EAM (force field) gives the (100) Ti2TaW2Mo4 surface in C2/m, No. 12 (thickness t = 6.4 Å) a specific surface energy of 2.15 J/m2.
PET-OMAD-S+D3(BJ) (machine-learned potential) gives KInBr3 in R3, No. 146 a heat of formation of -1.37 eV atom⁻¹.
hybrid DFT (HSE06) gives Ti3MnPd4 in P4/mmm, No. 123 a density of states within about 0.2 eV of the Fermi energy of 0.403 states/eV per atom.
r2SCAN+SOC predicts that the (100) surface of TaNb6Mo2 in C2/m (4.9 Å film) has a density of states within about 0.2 eV of the Fermi energy of 0.794 states/eV per atom.
vdW-DF2 gives Ca2Zn3Ge in Pmc21, No. 26 (remark: doubtful: it includes the strain energy of another functional's geometry) a heat of formation of -0.43 eV atom⁻¹.
PET-OMat-S (machine-learned potential) gives the (010) surface of NiAgCu2Al6 in Cm (6.2 Å film) a specific surface energy of 1.09 J/m2.
SOGGA gives Co3NiPt4Se16 in P1 a density of states within about 0.4 eV of the Fermi energy of 0.375 states/eV per atom.
hybrid DFT (HSE06) gives the (11-20) MgZnGa surface in P-6m2, No. 187 (thickness t = 8.7 Å) a calculated energy band gap of 0.00 eV.
hybrid DFT (HSE06) predicts that the (100) Y4SiSe3 surface in I4/mmm, No. 139 (thickness t = 5.7 Å) (remark: doubtful) has a density of states within about 0.2 eV of the Fermi energy of 0.314 states/eV per atom.
DFT (r2SCAN) gives V5Mo3 in P4/mmm, No. 123 a calculated energy band gap of 0.00 eV.
hybrid DFT (HSE06) predicts that tellurium-site iodine (ITe) (site 2 of 2) in Y3SnTe2 in C2/c, No. 15 (site fraction 1/12) has a density of states within about 0.4 eV of the Fermi energy of 0.303 states/eV per atom.
In the lab, Zr5Al3 (I4/mcm) shows a formation enthalpy of -384 kJ/mol (Knudsen effusion). MACE-MPA-0 (machine-learned potential) predicts that Zr5Al3 in I4/mcm, No. 140 has a heat of formation of -0.38 eV atom⁻¹.
DFT (PBEsol) predicts that tin-site iridium (IrSn) in kesterite-type copper zinc tin selenide (x_Ir = 12.5%) (remark: doubtful) has a total spin moment per cell of 0.098 Bohr magnetons and a largest single-site spin moment (m_max) of 0.026 Bohr magnetons.
r2SCAN+D3(BJ)-ATM gives a neutral H interstitial in Cs4HBr3 in Cmmm (32-atom cell, from the pure elements) (remark: doubtful: it includes the strain energy of another functional's geometry) an E_f of 0.73 eV.
MS-PBEl gives Au2Ag3Pd5Sn2 in Cm, No. 8 (remark: doubtful: it includes the strain energy of another functional's geometry) a mixing energy relative to AuAg4Sn and AuPd4Sn in the Amm2 structure of -9.631 meV atom⁻¹.
DFT (r2SCAN) gives the (11-20) surface of MgCdSeTe in R3m (4.4 Å film) a specific surface energy of 0.30 J/m2.
HSE12s gives the (001) SiSn surface in Fmmm, No. 69 (H-terminated 11.0 Å slab) (remark: doubtful: this k-mesh is coarse for a metal) an electron affinity χ of 3.96 eV.
DFT (PBEsol) gives titanium-site scandium (ScTi) (site 2 of 3) in TiCu2Al in P4mm, No. 99 (site fraction 1/12) a density of states within about 0.4 eV of the Fermi energy of 0.495 states/eV per atom.
optB86b-vdW predicts that BPSe4 in I-4, No. 82 has an electron effective mass of 1.08 m0.
DFT (PBEsol) gives a (10-10)-oriented slab of Mg5Bi (~8 Å thick ({11-20} of the parent hexagonal lattice), outermost Mg replaced by In) an average distance from each atom to its closest neighbor of 3.036 Å, a vertical distance between the top and bottom atoms of 7.150 Å and a first-neighbor distance from a substitutional site to the film's host atoms of 2.985 Å.
hybrid DFT (HSE06) predicts that Pd12CuSn3 in P4/mmm, No. 123 has a density of states within about 0.4 eV of the Fermi energy of 0.464 states/eV per atom.
BLYP gives LaNiAu2 in Cmcm, No. 63 (remark: doubtful: it includes the strain energy of another functional's geometry) a heat of formation of -0.65 eV atom⁻¹.
DFT (r2SCAN) predicts that the (010) surface of Pd5Au4Ag2 in P-1 (4.8 Å film) has a specific surface energy of 1.44 J/m2.
AM05 predicts that Pb substituting for Al in Hf3AlN in Cmcm (1 in 6) has a density of states within about 0.4 eV of the Fermi energy of 0.494 states/eV per atom.